## ordered Ta0.5Nb0.5P (#156)
PBE results
remark: doubtful
DOS near EF (about ±0.2 eV): 0.421 states/eV per atom

## ordered EuCd0.5Zn0.5 (#123)
LDA (VWN) results
remark: doubtful
DOS near EF (about ±0.2 eV): 1.276 states/eV per atom
Fermi-surface average of vF: 2.308 10⁵ m/s
spin polarization near the Fermi level: 61.03 %

## Li2CuBi (#225)
PBE results
DOS near EF (about ±0.2 eV): 0.343 states/eV per atom
Fermi-surface average of vF: 7.026 10⁵ m/s
elastic stiffness c11: 44.33 GPa
elastic stiffness c12: 44.19 GPa
elastic stiffness c44: 41.71 GPa

## MnHg2Pb2 (Fmmm)
WC results
DOS near EF (about ±0.2 eV): 0.594 states/eV per atom
spin polarization near the Fermi level: -13.78 %
largest single-site spin moment (m_max): 2.914 μ_B

## PrN2 (#225), P = 6 GPa
PW91 results
DOS near EF (about ±0.2 eV): 1.645 states/eV per atom
Fermi-surface average of vF: 2.449 10⁵ m/s

## Ta2CSi (#25)
r²SCAN results
DOS near EF (about ±0.2 eV): 0.528 states/eV per atom
Fermi-surface average of vF: 3.263 10⁵ m/s

## AuCd3 (#221)
PBEsol results
DOS near EF (about ±0.2 eV): 0.289 states/eV per atom

## CaIn2 (P63/mmc)
r²SCAN results
DOS near EF (about ±0.2 eV): 0.124 states/eV per atom

## Sr2HfNbO6 (P4/mmm)
BLYP results
DOS near EF (about ±0.2 eV): 0.294 states/eV per atom

## HgI (#225)
LDA results
DOS near EF (about ±0.2 eV): 0.620 states/eV per atom
Fermi-surface average of vF: 6.607 10⁵ m/s

## ordered NiSi0.25Ge0.75 (#6)
optB88-vdW results
DOS near EF (about ±0.2 eV): 0.320 states/eV per atom

## Rb2AuMnCl6 (#164)
PBE results
DOS near EF (about ±0.2 eV): 0.485 states/eV per atom
spin polarization near the Fermi level: 75.37 %
largest single-site spin moment (m_max): 4.011 μ_B

## PdIn (#156)
PBEsol results
remark: doubtful
DOS near EF (about ±0.2 eV): 0.463 states/eV per atom
Fermi-surface average of vF: 5.740 10⁵ m/s

## NbW2CN2 (#5), shear strain of +2.25% between the [100] and [010] directions
PBEsol results
DOS near EF (about ±0.2 eV): 0.297 states/eV per atom
strain energy per atom: 3.738 meV/atom
shear stress component: 5.224 GPa

## TiNb2N3 (P-3m1)
r²SCAN results
DOS near EF (about ±0.2 eV): 0.437 states/eV per atom

## δ-HfN
PBE results
DOS near EF (about ±0.2 eV): 0.311 states/eV per atom
Fermi-surface average of vF: 10.71 10⁵ m/s
direction-averaged Drude plasma frequency: 9.149 eV
directionally averaged resistivity–mean free path product: 6.613 10⁻¹⁶ Ω m²
experiment: HfN (Fm-3m): plasma energy 8.09 eV (film, 295 K, Drude-Lorentz fit to published optical spectra)